Calculated properties

* CeV2F8 (space group C2/m): r²SCAN+U magnetization M 0.1 μB per atom
* Mn2FeIr9 (space group P4/mmm): DFT (r2SCAN) ωp 4.36 eV, rms electron group velocity at EF 3.42 ×10⁵ m/s, resistivity–mean free path product (ρλ) 10.2 ×10⁻¹⁶ Ω m², min. plasma freq. 3.31 eV, ħω_p (max) 4.80 eV, ρ × λ (best axis) 8.44 ×10⁻¹⁶ Ω m²
* YZn4 (space group I4/mmm): DFT (r2SCAN) atomic volume 18 Å³/atom
* Ti3Ni4Sb4 (space group I-42m): hybrid DFT (HSE06) calculated minimum vertical gap between the valence and conduction bands 1.21 eV, calculated fundamental gap including spin–orbit effects 0.80 eV, calculated spin-orbit-corrected direct band-gap energy 1.19 eV
* Rh4PdGa3 (space group P4/mmm): DFT (r2SCAN) free-carrier plasma energy without interband screening 3.83 eV, lowest bare plasma energy over all polarisations 3.73 eV, lowest plasmon energy ħω_pl 18.58 eV, plasmonic quality factor −ε1/ε2 at 633 nm 0.06, solar absorptance of an opaque sample 42 %, fraction of daylight transmitted by a 10-nm-thick film 22 %
* chromium(III) tantalate (space group P2/c): r²SCAN+U average partial charge on chromium by Bader partitioning 1.94 e, average partial charge on tantalum by Bader partitioning 3.03 e, average partial charge on oxygen by Bader partitioning -1.24 e
* C22H10N8PtS8 (space group P-1): r²SCAN+rVV10 calculated spin-orbit-corrected direct band-gap energy 0.52 eV
* CuCdCr4Se8 (space group F-43m): DFT (r2SCAN) E_form -0.8 eV per atom
* ZnBeSe2 (space group Cm): DFT (r2SCAN) energy separation between the two highest valence bands 0.07 eV
* Ba4IrBr4 (space group C2/m): r²SCAN+rVV10 ωp 1.53 eV, rms electron group velocity at EF 2.94 ×10⁵ m/s, resistivity–mean free path product (ρλ) 63.6 ×10⁻¹⁶ Ω m², min. plasma freq. 0.43 eV, ħω_p (max) 2.54 eV, ρ × λ (best axis) 23.1 ×10⁻¹⁶ Ω m²
* C30H28B2N2O4 (space group P-1): r²SCAN+rVV10 energy separation between the two highest valence bands 0.02 eV
* B1 potassium bromide: hybrid DFT (HSE06) calculated E_gap 5.7 eV [measured: band gap 7.4 eV]